First-principles data

* rhombohedral BiSbSe3 (R3m, rhombohedral), ultrathin sheet, layer count 1: SevenNet-0+D3(BJ) (machine-learned potential) ΔHf -0.29 eV/atom
* monoclinic Ga2Te2S (Cc, monoclinic): DFT (LDA) (remark: doubtful: it includes the strain energy of another functional's geometry) ΔHf -0.37 eV/atom
* α-cristobalite SiO2 (P43212): DFT (PBEsol) ΔHf -2.77 eV/atom [experimental value: formation enthalpy = -908.3 kJ/mol (298 K)]
* rhombohedral CaZrS3 (R32, rhombohedral): WC ΔHf -1.77 eV/atom